DD-r²SCANH with spin-orbit coupling predicts that double perovskite Pb₂MgTeO₆ [R-3, rhombohedral] has an excess of the least direct gap over the band gap by DD-r2SCANH of 0.00 eV. Measurements on ScRh3 (Pm-3m) find a volume of 14.81 Å³/atom (diffraction). PBE gives ScRh3 [Pm-3m] a volume of 15.1 Å³ per atom. PBE force theorem, mean field predicts that HfFeRu₄Ge₂ [I4₁/amd, tetragonal] (transition: Curie) has a mean-field Curie temperature by the force theorem of 569 K. r2SCAN predicts that K2FeZrSe4 [P2/m] has a net moment of 0.00 μB per atom.